First-principles data

## r-TiAl2
r²SCAN results
net spin moment: 0.00 μB/atom

## trigonal Mg2SnGe5Se12 in P312
r²SCAN results
elastic shear modulus: 15 GPa
tensile modulus: 37 GPa

## charge-ordered AlV2O4
r²SCAN results
remark: the magnetic order is undecided
largest site-resolved magnetic moment: 1.80 μB
saturation magnetisation μ_0M_s: 0.00 T
magnitude of the spin polarisation P at the Fermi energy: 66 %

## PrNiGe3 in Cmmm
r²SCAN results
elastic shear modulus: 71 GPa
tensile modulus: 173 GPa

## rock-salt BaO in Fm-3m
r²SCAN results
ΔEf: -2.77 eV per atom
experiment: formation enthalpy = -548.1 kJ/mol (cubic, 298 K)

## monoclinic Y3MgONSe3 in P21/m
r2SCAN+rVV10 results
elastic shear modulus: 41 GPa
tensile modulus: 104 GPa

## D019 Fe3Ge in P63/mmc
r²SCAN results
ΔEf: -0.04 eV per atom

## orthorhombic Co3Pt in Amm2
r²SCAN results
largest site-resolved magnetic moment: 2.03 μB
saturation magnetisation μ_0M_s: 1.45 T
magnitude of the spin polarisation P at the Fermi energy: 63 %
ferromagnetic stabilization energy relative to the lowest competing magnetic order: 79 meV per magnetic atom
experiment: Co3Pt (phase not stated): saturation magnetisation = 1.382 T (chemically ordered)

## hexagonal Mg3Pt5B in P-62m, (11-21) facet
r²SCAN results
surface energy per unit area: 1.50 J/m^2

## tetragonal NiAl2O4 in P4122
r2SCAN+U results
mass density: 4.52 g/cc
E_hull (compound itself excluded from the hull): -15 meV per atom
experiment: NiAl2O4 (spinel, Fd-3m): density = 4.5 g/cm³ (X-ray density)

## monoclinic WMoO6 in P21/c, (001) facet, on: anion
r2SCAN+U results
ΔE_H* (anion site): -0.89 eV

## orthorhombic CdAlAsS in Pmn21
r²SCAN results
hydrogenic donor binding energy: 22.6 meV
effective donor Bohr radius aD: 31.9 Å
ε_static (point-charge screening): 9.9

## monoclinic Rb2PbS3 in C2/m, (11-1) facet
r²SCAN results
surface energy per unit area: 0.15 J/m^2

## tetragonal Li3Zn4NbSe4S4 in P-4
r²SCAN results
ΔEf: -1.02 eV per atom

## InAlSe3 in Cc
derived from HSE06, and from the study of doping limits (r2SCAN, against HSE06's band edges) results
width of the Fermi-level window between the doping limits: 2.04 eV

## rhombohedral CoTe in R3m
r²SCAN results
elastic shear modulus: 44 GPa
tensile modulus: 105 GPa

## triclinic KW5ReAsTe7 in P1
r²SCAN results
ΔEf: -0.15 eV per atom

## Ir2Ga2Sn in P-4c2
r²SCAN results
ΔEf: -0.37 eV per atom

## orthorhombic KB3CN2 in Cmcm
HSE results
theoretical band gap: 1.22 eV

## WMo2Te6 in Cm
HSE results
theoretical smallest direct gap: 1.32 eV
theoretical band gap with SOC: 1.13 eV

## beta-Cu2V2O7 in C2/c, (11-1) surface
r2SCAN+U+rVV10 results
surface energy per unit area: 0.73 J/m^2

## CsZn4SbTe3O16 in P-1
GGA-PBEsol results
compression modulus: 90 GPa

## monoclinic PdGa20Sn4O40 in C2/m
r2SCANh results
theoretical band gap with SOC: 3.15 eV
mass density: 5.87 g/cc
E_hull (compound itself excluded from the hull): 10 meV per atom

## monoclinic CuAlSi2P4 in Pc
r²SCAN results
mass density: 3.04 g/cc
E_hull (compound itself excluded from the hull): 11 meV per atom
atomization energy per atom: 4.20 eV per atom

## rhombohedral Li2Cd2S3 in R-3m
an optimally tuned hybrid (PBE-based) results
tuned short-range Fock exchange fraction α: 23.7 %
WF spread Ω for the orbital used to tune the hybrid: 2.92 Å²

## Li3Cr2VO6 in C2/m
r2SCAN+U results
V/N: 8.8 Å³/atom

## langbeinite K2Mg2(SO4)3
r²SCAN results
compression modulus: 59 GPa

## trigonal Gd2YO3ClF2 in P-3m1, (0001) facet
r2SCAN+rVV10 results
surface energy per unit area: 0.11 J/m^2

## Ag2CdSiS4 in Pmn21
HSE results
theoretical band gap: 2.24 eV
experiment: band gap = 2.56 eV (powder, diffuse reflectance)

## tetragonal K2HgSnS4 in I-42m
r2SCAN+rVV10 results
ΔEf: -0.90 eV per atom

## triclinic V2Mo2O11 in P1
r2SCAN+rVV10 results
V/N: 12.7 Å³/atom

## tetragonal Sc4ON3 in P4/mmm
r²SCAN results
compression modulus: 209 GPa